Crystal; Symmetry; Case; measured; Functional; Remark; Result
RhIrSr2O8; C2; -; -; MACE-MPA-0 (machine-learned potential); -; volume 15.4 Å^3/atom
KRbSb2S4(100) surface; C2; 19.0 Å thick film; -; DFT (r2SCAN); -; ionization potential (IP) 4.89 eV
Co2CaB2N; I4/mmm; -; -; DFT (PBEsol); -; formation energy -0.68 eV per atom
GaNbZr(100) surface; I4/mmm; 5.7 Å thick film; -; HSE12s; -; computed band gap E_g 0.00 eV
Y5Rh2Au; Fmmm; Pd substituting for Au, 1 in 4; -; hybrid DFT (HSE06); -; density of states N(E) averaged over approximately E_F ± 0.4 eV 0.674 states/eV per atom
AuAgIr2Ti8; I4/mmm; -; -; DFT (LDA); doubtful: it includes the strain energy of another functional's geometry; mixing enthalpy with respect to P4/mmm Ti4IrAu and P4/mmm Ti4IrAg -3.070 meV/atom
FeAg2GeSe4; Pm; Al at the Ge position (Al_Ge), on 1 of 4 sublattice sites; -; r²SCAN+rVV10; doubtful: it includes the strain energy of another functional's geometry; substitutional energy -1.55 eV
In8PAs7; Cm; Fe substituting for In (site 5 of 8), 1 in 16; -; DFT (r2SCAN); -; "lattice parameter a 29.00 Å; b-axis length 4.273 Å; cell parameter along the c axis 7.403 Å; doped-site bond distance d_avg, averaged over the 4 nearest neighbours 2.467 Å; ΔV_atom/V_atom -1.494 %"
RhIrW(010) surface; P21/m; 10.8 Å thick film; -; HISS; -; workfunction 5.17 eV
MoW4Nb(11-20) surface; P3m1; 9.0 Å thick film; -; DFT (PBEsol); doubtful; density of states N(E) averaged over approximately E_F ± 0.2 eV 0.666 states/eV per atom
UKF6(11-20) surface; R-3; 7.7 Å thick film; -; HISS; -; ionization potential (IP) 10.38 eV
WV2TiN2(010) surface; Imm2; 8.4 Å thick film; -; DFT (LDA); -; computed band gap E_g 0.00 eV
PtCo; -; (001) thin film, around 7 Å in thickness; -; hybrid DFT (HSE06); doubtful; workfunction 5.28 eV
Pd3MgO6; Cmmm; neutral vacant Mg site (Va_Mg), supercell size: 40 atoms, reference: pure elements; -; SOGGA; doubtful; E_form 7.56 eV
Al5Fe3; P4/mmm; -; -; DFT (PBEsol); -; volume 12.2 Å^3/atom
Al7Ti3; C2/m; -; -; DFT (PBEsol); -; density of states N(E) averaged over approximately E_F ± 0.2 eV 0.479 states/eV per atom
Pd3RhCa4; P4/mmm; neutral vacant Pd site (Va_Pd) (site 1 of 3), supercell size: 32 atoms, reference: pure elements; -; OFR2; doubtful: it includes the strain energy of another functional's geometry; E_form 0.78 eV
W2NbVO10; P4mm; neutral W interstitial (W_i), 28-atom supercell; -; DFT (PBEsol); doubtful: the moment doesn't fit the electron count, so bands are partly filled on this k-mesh; "density of states N(E) averaged over approximately E_F ± 0.4 eV 0.273 states/eV per atom; spin polarization ratio near the Fermi energy 3.56 %; M_tot per cell 1.311 Bohr magnetons; largest local magnetic moment (spin contribution) 0.591 Bohr magnetons"
Sc2N(11-20) surface; R-3m; 8.0 Å thick film; -; hybrid DFT (HSE06); -; workfunction 3.18 eV
Zn4AgBa2Ge3; P-4m2; Mg at the Ag position (Mg_Ag), on 1 of 4 sublattice sites; -; DFT (PBEsol); -; density of states N(E) averaged over approximately E_F ± 0.4 eV 0.340 states/eV per atom
C38-type AlMnGe; -; -; volume = 15.15 Å³/atom (diffraction); DFT (PBEsol); -; volume 14.4 Å^3/atom
HgCd3Se4(010) surface; Pmc21; 14.9 Å thick film; -; hybrid DFT (HSE06); -; computed minimum direct band gap 1.537 eV
Al4AuPtBa2(010) surface; Amm2; 10.7 Å thick film; -; PET-OMAD-S (machine-learned potential); -; surface energy σ 1.01 J/m²
Ir3VCa2(10-10) surface; P63/mmc; 9.5 Å thick film; -; r²SCAN+SOC; -; workfunction 3.09 eV